DFT results

* hexagonal Mn2Mo intermetallic in P6_3/mmc: PBEsol (remark: doubtful: the average over energy may be far from the value at the Fermi level itself, and can even change the other way) density of states within about 0.4 eV of the Fermi level 1.255 states/eV per atom
* Y2Cu4As5 in I4/mmm, +1.6% uniaxial strain along [110]: PBEsol density of states within about 0.4 eV of the Fermi level 0.303 states/eV per atom, energy relative to the unstrained cell 1.700 meV/atom, uniaxial stress, positive in tension 1.827 GPa
* cubic elemental phosphorus (P) in Pa-3, at 4.5 GPa: r2SCAN (remark: doubtful) density of states within about 0.4 eV of the Fermi level 0.311 states/eV per atom
* AuSn2Sb3 in Cm, Imm2 order: OFR2 density of states within about 0.4 eV of the Fermi level 0.203 states/eV per atom
* tetragonal Mn2Ga5 intermetallic in P4/mbm: HSE06 density of states within about 0.4 eV of the Fermi level 0.336 states/eV per atom, spin polarisation near the Fermi level -9.27 %, largest spin moment on one atom 3.425 μB [expt.: ordered moment = 1.777 μB (for Mn, neutron diffraction)]
* tetragonal magnesium manganese selenide MgMnSe2 in P4/mmm, at 10 GPa: WC (remark: not the ground state) density of states within about 0.4 eV of the Fermi level 0.388 states/eV per atom, spin polarisation near the Fermi level -18.47 %, largest spin moment on one atom 3.828 μB
* triclinic C4N5S3 in P-1, +2% biaxial strain in the (100) plane, other dimensions held: rVV10 density of states within about 0.4 eV of the Fermi level 0.188 states/eV per atom, energy relative to the unstrained cell 1.579 meV/atom, mean in-plane stress, positive in tension 0.842 GPa
* rhombohedral Zn2SbFe3O8 in R-3m: optPBE-vdW density of states within about 0.4 eV of the Fermi level 0.474 states/eV per atom, spin polarisation near the Fermi level -90.17 %, largest spin moment on one atom 3.750 μB